| compound | symmetry | theory | remark | result | measured |
|---|---|---|---|---|---|
| SnSi4CGe4 | I-4m2 | MACE-MPA-0 (machine-learned potential) | - | formation energy 0.25 eV/atom | - |
| B2 TiAu | - | SevenNet-l3i5 (machine-learned potential) | - | average volume per atom 17.6 Å³ per atom | volume = 17.23 Å³/atom (diffraction) |
| tetragonal ordered Li0.5Na0.5AlSe2 | I-42m, #121 | DFT-HSE06 | - | electron band mass 0.23 m0 | - |
| orthorhombic In2Au4SbBi | Cmme, #67 | DFT-r2SCAN | doubtful: it includes the strain energy of another functional's geometry | formation energy -0.10 eV/atom | - |
| Mg2Y6N | Fm-3m | DFT-r2SCAN | - | B0 53 GPa | - |
| monoclinic FePS | P21/c, #14 | DFT-r2SCAN | - | average volume per atom 13.0 Å³ per atom | - |
| monoclinic HgSnSTe | P21/m, #11 | DFT-r2SCAN | - | electronic density of states near the Fermi level (within about 0.2 eV) 0.284 states/eV per atom | - |
| orthorhombic ordered In0.8Ga0.2P0.6As0.4 | Imm2, #44 | DFT-PBEsol | - | formation energy -0.22 eV/atom | - |